Simulation summary

Task: estimate the r2SCAN result for Co4Ag3Al (Cm).
Answer: optical reflectance for 589 nm light 64.09 %, refractive index n (λ = 589 nm) 2.208, k (589 nm) 3.782, refractive index n (λ = 193 nm) 1.253 and k (193 nm) 1.772

Task: estimate the HSE06 result for Ga4AlAs3Sb2 (Imm2).
Answer: cell parameter a 4.152 Å, lattice constant b 4.153 Å, c 29.21 Å, ρ 5.105 g/cm^3, average distance from each atom to its closest neighbor 2.526 Å and minimum distance from Sb to its nearest neighbors 2.611 Å

Q: What does r2SCAN give for Zn2Ni12CuAg (Cmmm)?
A: The electronic density of states near the Fermi level (within about 0.4 eV) is 0.977 states/eV per atom, the spin polarization around the Fermi energy is -63.21 % and the largest single-site spin moment (m_max) is 0.658 μB.

Task: estimate the HSE06+D3 result for C18Br2F10N2S2 (P21/c) (4 GPa).
Answer: maximum distance from F to its first-shell neighbors 1.333 Å and ΔV/V -17.44 %

Q: What does HSE06 give for HfGeO4 (Cmmm)?
A: The formation energy is -2.66 eV atom⁻¹.

Task: estimate the PBEsol result for ZrMnGaC (P-6m2).
Answer: average volume per atom 13.5 Å^3/atom

Task: estimate the HSE06+D3(BJ) result for Se (C2/m) (8 GPa) (remark: doubtful).
Answer: enthalpy with the R-3m phase taken as zero 7.510 meV per atom

Q: What does r²SCAN+D3(BJ) give for NOClF4 (I4cm) (2 GPa)?
A: The average volume per atom is 12.8 Å^3/atom.

In experiments on Cu3PSe4 (Pmn21), the volume is 20.39 Å³/atom (diffraction).
Q: What does r2SCAN give for enargite-type Cu3PSe4?
A: The average volume per atom is 20.4 Å^3/atom.

Q: What does PET-MAD-S 1.6 (machine-learned potential) give for Cd3Zn2S2Te3 (Imm2) (remark: without LO-TO splitting)?
A: The maximum zone-center phonon frequency (no LO-TO splitting) is 266 cm-1.

Task: estimate the HSE12 result for Pb2KCuS2F2 (P-4m2) (in the Pb2AgCuS2F2 lattice).
Answer: calculated direct gap Eg,dir 3.219 eV

Q: What does r²SCAN+rVV10 give for RhRu4Ni3 (P2/m)?
A: The electronic density of states near the Fermi level (within about 0.2 eV) is 1.259 states/eV per atom.

Task: estimate the evGW0@r²SCAN result for Ca3Cu2Cd2P4 (P-3m1).
Answer: calculated energy gap 1.03 eV

Task: estimate the rev-vdW-DF2 result for YOBr (R-3m).
Answer: average volume per atom 20.9 Å^3/atom

Q: What does r²SCAN+rVV10 give for PbSiC2 (Pmm2) (2 GPa)?
A: The calculated energy gap is 0.00 eV.

Q: What does HSE06 give for Ta3V3In2 (I4mm)?
A: The electronic density of states near the Fermi level (within about 0.2 eV) is 0.516 states/eV per atom.